| Crystal | Symmetry | System | Theory | Remark | Result | observed |
|---|---|---|---|---|---|---|
| triclinic Br₂I₂Ra | #1 | - | HSE06 | - | calculated electronic band gap 2.67 eV | - |
| tetragonal Bi₂Cs₂La₂Se | #139 | - | r²SCAN | - | unit-cell edge length a 5.756 Å; lattice constant c 19.58 Å; density ρ 5.328 g/cm³; mean nearest-neighbor separation 3.285 Å; average bond length from Se to its 4 closest atoms 2.878 Å | - |
| Ruddlesden–Popper Sr3Ti2O7 | I4/mmm | Mg substituting for Ti, 1 in 8 | PBEsol | doubtful: the moment doesn't fit the electron count, so bands are partly filled on this k-mesh | calculated largest spacing between adjacent energy levels near the Fermi level 1.894 eV; calculated energy separation between the highest filled and lowest empty states 0.000 eV | undoped Sr3Ti2O7 (I4/mmm): band gap = 3.44 eV (powder, 295 K, diffuse reflectance) |
| monoclinic AgInSeTe | #7 | - | HSE06 | - | average bond length from Se to its 4 closest atoms 2.659 Å; average bond length from Te to its 4 closest atoms 2.799 Å | - |